crystal & space group & system & method & remark & volume [Å³ per atom] & experiment \\
\hline
C4Cl3CoO4Sn & R3 & - & LDA+U & - & 17.4 & - \\
Al$_{4}$CuO$_{8}$Zn & F$\bar{4}$3m & under an applied pressure of 2 GPa & SevenNet-0 (machine-learned potential) & - & 9.7 & - \\
N$_{3}$W$_{2}$Zr$_{2}$ & C2/m & ε_[100] = -0.8%, uniaxial & HISS & - & 12.1 & - \\
B2 CoGa & - & +1.5% (111) biaxial strain & OFR2 & - & 11.6 & unstrained CoGa (Pm-3m): volume = 11.98 Å³/atom (diffraction) \\
corundum-type Ga$_{2}$O$_{3}$ & - & - & GGA-PBEsol & - & 9.7 & Ga2O3 (C2/m): volume = 10.44 Å³/atom (273 K, diffraction) \\
KPb$_{2}$RbSb$_{2}$ & P3m1 & - & GGA-PBEsol & - & 38.4 & - \\
Nb4VB6 & Cmmm & - & PET-MAD-S 1.6 (machine-learned potential) & - & 10.5 & - \\
Ag$_{2}$Fe$_{2}$Se$_{6}$Ti & P$\bar{3}$1m & - & MACE-MPA-0 (machine-learned potential) & doubtful: it relaxed to a cell whose proportions differ from the given one's by over 8% & 20.9 & - \\
CoFePd$_{6}$ & P4/mmm & under an applied pressure of 2.5 GPa & MACE-MPA-0 (machine-learned potential) & - & 14.5 & - \\
AlFe$_{2}$Ti & P4/mmm & - & r2SCAN meta-GGA & - & 12.2 & - \\
RaSiCl6 & R-3 & - & HSE06 hybrid DFT & - & 25.8 & - \\
S$_{4}$Se$_{4}$SiSn$_{3}$ & P2/m & +0.75% (100) biaxial strain & HSE06+D3 & - & 24.4 & - \\
SSe$_{2}$TeZn$_{4}$ & C222 & - & GGA-PBEsol & - & 22.8 & - \\
Pd2C & I4/mcm & - & HSE06 hybrid DFT & doubtful & 12.2 & - \\
rock-salt CeN & - & +0.5% (111) biaxial strain & GGA-PBEsol & - & 15.6 & unstrained CeN (Fm-3m): volume = 15.73 Å³/atom (diffraction) \\
PbO & P63mc & - & DFT-LDA & - & 20.2 & PbO (P4/nmm): volume = 19.67 Å³/atom (182 K, diffraction) \\
SnZnSe2 & I-42d & - & GGA-PBEsol & - & 24.5 & - \\
AlN & F$\bar{4}$3m & under an applied pressure of 6 GPa & HSE06 hybrid DFT & - & 10.1 & AlN (P63mc) at ambient pressure: volume = 10.43 Å³/atom (diffraction) \\
zircon-type ScVO4 & I41/amd & - & GGA-PBEsol & - & 11.7 & volume = 11.79 Å³/atom (296 K, diffraction) \\
Hf$_{5}$S$_{2}$Zr & C2 & - & SevenNet-0 (machine-learned potential) & - & 20.7 & - \\
CaW2O6 & P-31m & - & PET-OMAD-S (machine-learned potential) & - & 12.9 & - \\
NbO$_{6}$TaV$_{2}$ & R3 & - & GGA-PBEsol & - & 10.6 & - \\
O$_{3}$ScY & Pnma & ε_[001] = -3%, uniaxial & r2SCAN meta-GGA & - & 12.2 & - \\
InS & I4/mmm & - & GGA-PBEsol & - & 21.8 & InS (Pnnm): volume = 23.29 Å³/atom (diffraction) \\